| Formula | Symmetry | System | Method | Remark | Result | experiment |
|---|---|---|---|---|---|---|
| aluminum gallium oxide AlGaO3 | R32 | - | HSE06@PBE | - | theoretical band gap 5.9 eV | AlGaO3 (alloy, R-3c): band gap 6.45 eV (film, XPS energy-loss onset) |
| ordered Ta0.5Nb1.5CN | Pmm2 | -2.25% isotropic strain within the (100) plane | PBE+SOC | doubtful: the k-mesh, or the interpolation on it, may be too coarse | density of states within about 0.2 eV of the Fermi level 0.440 states/eV per atom | - |